Calculated properties

We ran MACE-MPA-0 (machine-learned potential) on Nb3TaP4 (space group No. 6) and found that its bulk modulus K is 73 GPa.

We ran DFT (PBE) on TaCs2Cl6 (space group No. 225) and found that its bulk modulus K is 9 GPa.

When Nb2SrBaO6 (space group No. 225) is calculated with DFT (PBEsol), the bulk modulus K is 188 GPa.

When Rh2MnCuF12 (space group No. 2) is calculated with PET-OMat-S (machine-learned potential) (remark: not the ground state), the bulk modulus K is 29 GPa.

When Ca2ZrTiO6 (space group P4/mmm) (on the lattice of Pb2ZrTiO6) is calculated with DFT (PBEsol), the bulk modulus K is 146 GPa.

We ran MACE-MPA-0 (machine-learned potential) on Nb2ZrHfSi8 (space group No. 44) and found that its bulk modulus K is 158 GPa.

We ran DFT (LDA) on Pb2SSe (space group No. 123) and found that its bulk modulus K is 62 GPa.

When AlLuTa2O8 (space group P2) is calculated with MACE-MPA-0 (machine-learned potential), the bulk modulus K is 182 GPa.

When Cd3Zr (space group No. 221) is calculated with DFT (PBE), the bulk modulus K is 77 GPa.

When SnGe (space group No. 194) is calculated with GFN1-xTB (tight binding) (remark: doubtful: it relaxed to a cell whose proportions differ from the given one's by over 8%), the bulk modulus K is 99 GPa.

We ran DFT (PBE) on Mn (space group No. 225) (remark: doubtful) and found that its bulk modulus K is 282 GPa. In experiments on Mn (I-43m), the bulk modulus is 131 GPa (powder, X-ray diffraction in a diamond anvil cell to 42 GPa).

When Ag3SCl (space group No. 146) is calculated with PET-MAD-S 1.6 (machine-learned potential), the bulk modulus K is 41 GPa.

When CaCdSSe (space group Pmm2) is calculated with PET-OMat-S (machine-learned potential), the bulk modulus K is 41 GPa.

When Sb2S3 (space group No. 166) is calculated with revPBE+D3, the bulk modulus K is 36 GPa. In experiments on Sb2S3 (Pnma), the bulk modulus is 26.9 GPa.

We ran PET-OMat-S (machine-learned potential) on NbZnLi2O4 (space group No. 187) and found that its bulk modulus K is 114 GPa.

When Al3PtLa (space group No. 107) is calculated with DFT (PBE), the bulk modulus K is 92 GPa.